{"formula": "Mg2NaKH6", "sg": "#51", "xc": "DFT-PBEsol", "energy of formation [eV per atom]": -0.26}
{"formula": "NaSb3F10", "sg": "#173", "xc": "HSE06 with spin-orbit coupling", "band gap with spin-orbit coupling in HSE06 [eV]": 6.14, "spin splitting at the valence edge in HSE06 [meV]": 4, "spin splitting at the conduction edge in HSE06 [meV]": 0.000, "Rashba coefficient of the conduction edge in HSE06 [eV Å]": 0.01, "valley splitting of the valence edge in HSE06 [meV]": 0.000, "excess of the least direct gap over the band gap with spin-orbit coupling in HSE06 [eV]": 0.01, "measured": "optical gap 5.0 eV (at an unstated temperature)"}
{"formula": "ZrHfSr2O6", "sg": "#14", "xc": "DFT-HSE06", "static permittivity": 32.1}
{"formula": "GeNb2Te4", "sg": "#14", "xc": "r2SCAN+rVV10", "volume [Å³ per atom]": 26.6}
{"formula": "ZrTe2Se", "sg": "#11", "xc": "r2SCAN+D4", "net moment [μB per atom]": 0.00}
{"formula": "zinc blende GaAs", "xc": "HSE06 with spin-orbit coupling", "excess of the least direct gap over the band gap with spin-orbit coupling in HSE06 [eV]": 0.00}
{"formula": "NbSeCl3", "sg": "P2/c", "xc": "r2SCAN+D4", "net moment [μB per atom]": 0.00}
{"formula": "CdMoTeO6", "sg": "P-421m", "xc": "G0W0 from r2SCAN (with r2SCAN's spin-orbit coupling added)", "calculated least direct gap by G0W0 with spin-orbit coupling [eV]": 5.01, "calculated excess of the least direct gap over the band gap by G0W0 with spin-orbit coupling [eV]": 0.05}
{"formula": "Tl3Hg2Sm2Na2", "sg": "#164", "xc": "DFT-r2SCAN", "remark": "4f moments left out", "net moment [μB per atom]": 0.00}
{"formula": "W3Ta5Li5O24", "sg": "#146", "xc": "DFT-r2SCAN", "largest longitudinal piezoelectric stress coefficient [C/m²]": 4.81, "largest longitudinal piezoelectric strain coefficient [pC/N]": 29.2, "largest longitudinal piezoelectric voltage coefficient [mV m/N]": 58.9, "largest piezoelectric shear coefficient [pC/N]": 57.9, "hydrostatic piezoelectric coefficient [pC/N]": 7.4, "largest coupling of a longitudinal thickness vibration [%]": 26.2}
{"formula": "In2LaLiI6", "sg": "#146", "xc": "r2SCAN+rVV10", "energy of formation [eV per atom]": -1.12}
{"formula": "HgMgSrP2", "sg": "#11", "xc": "DFT-r2SCAN", "volume [Å³ per atom]": 23.6}